CuBiW2O8 (P1): theory against experiment

Band gap
- calculated, LDA: 0.91 eV
- calculated, vdW-DF-C09: 0.97 eV
- calculated, PBEsol: 1.23 eV
- calculated, OFR2: 1.23 eV
- calculated, DD-r²SCANH: 2.47 eV
- calculated, WC: 1.23 eV
- calculated, rVV10: 1.30 eV
- calculated, TASK: 1.25 eV
- calculated, HSE06: 2.30 eV
- calculated, optB86b-vdW: 1.26 eV
- calculated, evGW0@PBEsol: 2.53 eV
- calculated, AM05: 1.14 eV
- calculated, r2SCAN: 1.21 eV
- calculated, GW (G0W0 from r²SCAN): 2.12 eV
- lab: 1.97 eV (powder, band-edge photoluminescence)
- lab: 1.8 eV (powder, UV-visible absorption)

Volume
- calculated, PET-MAD-S 1.6 (machine-learned potential): 13.31 Å³/atom
- calculated, PET-MAD-S 1.6+D3(BJ) (machine-learned potential): 13.1 Å³/atom
- calculated, HSE06: 13.5 Å³/atom
- calculated, HSEsol: 13.08 Å³/atom
- calculated, LDA: 12.57 Å³/atom
- calculated, r2SCAN: 13.32 Å³/atom
- calculated, PBEsol: 13.26 Å³/atom
- calculated, vdW-DF-C09: 13.14 Å³/atom
- lab: 13.12 Å³/atom (diffraction)

Direct gap
- calculated, evGW0@PBEsol: 2.60 eV
- calculated, PBEsol: 1.21 eV
- calculated, vdW-DF-C09: 1.07 eV
- calculated, OFR2: 1.30 eV
- calculated, GW (G0W0 from r²SCAN): 2.14 eV
- calculated, WC: 1.29 eV
- calculated, r2SCAN: 1.32 eV
- calculated, LDA: 1.02 eV
- calculated, MGGAC: 1.43 eV
- calculated, AM05: 1.21 eV
- calculated, HSE06: 2.37 eV
- calculated, rVV10: 1.37 eV
- calculated, DD-r²SCANH: 2.54 eV
- calculated, sX-LDA: 2.49 eV
- lab: 1.91 eV (smallest direct gap, powder, UV-visible absorption)
- lab: 1.95 eV (smallest direct gap, powder, optical absorption)